DFT results

[GFN1-xTB (tight binding)] SiGe (No. 25), (001) biaxial strain, ε = +1.5% (remark: without LO-TO splitting): highest phonon wavenumber at q = 0 (without LO–TO splitting) = 413 1/cm; vs measured: Si0.5Ge0.5 (diamond-type random alloy, Fd-3m): highest zone-centre phonon 490 cm⁻¹ (film, 300 K, Raman scattering)
[MACE-MPA-0 (machine-learned potential)] K2InGaSe4 (No. 121): formation energy from the elements = -0.93 eV atom⁻¹
[PBEsol] PtNiGe2 (P21/m): V/N = 14.7 Å³ per atom
[PBE] Ga2AlSb3 (No. 156): incompressibility = 45 GPa